Simulation summary

## SrCaBN2Cl (space group Pnma)
PBEsol ΔSCF, scaled to measurement results
estimated position of the lowest-energy 4f–5d absorption of trivalent cerium: 2.88 eV

## Pt3Sb2 (space group Ibam)
r2SCAN results
mean atomic volume: 19.3 Å^3/atom

## Al3BN4 (space group I-42m), (110) surface
r2SCAN results
IP: 5.60 eV

## ZnMoN2 (space group P63mc)
r2SCAN results
K0: 256 GPa

## Cd31CmSbTe23S8 (space group Cm)
r²SCAN+rVV10 results
mean atomic volume: 32.1 Å^3/atom

## PbGe53 (space group F-43m)
r²SCANh results
ΔHf: 0.01 eV atom⁻¹

## GdHfTaO6 (space group P21/c), elements: metals
r2SCAN results
minimum site-exchange energy of two unlike atoms: 0.09 eV

## HgZn2Be2S5 (space group C2)
HSE06 results
calculated bandgap: 3.36 eV

## Y2BeO4 (space group Pnma), start: r²SCAN
G₀W₀@r²SCAN results
min. Eg^dir (G0W0, r2SCAN start): 6.52 eV
smallest vertical gap minus band gap by single-shot GW on r2SCAN orbitals: 0.00 eV

## TmAl2Ge2 (space group P63/mmc)
r2SCAN results
mean atomic volume: 20.2 Å^3/atom

## BeBCN3 (space group C2221), (011) face
r2SCAN results
surface energy σ: 2.18 J/m2

## Si33C31 (space group Pm)
r2SCAN results
ΔHf: -0.23 eV atom⁻¹